Compound  Space group  System  Theory  Remark  Magnetic moment [μB/atom]  lab value
rutile-type FeF$_{2}$  -  +1% (001) biaxial strain  r2SCAN  -  0.00  FeF2 (amorphous): saturation moment per atom = 1.3 μB (film, approximate; saturated at high field, below 21 K, magnetization)
PdFe  #221  -  MS2  not the ground state  1.74  Fe0.5Pd0.5 (alloy, Fm-3m): saturation moment per atom = 1.604 μB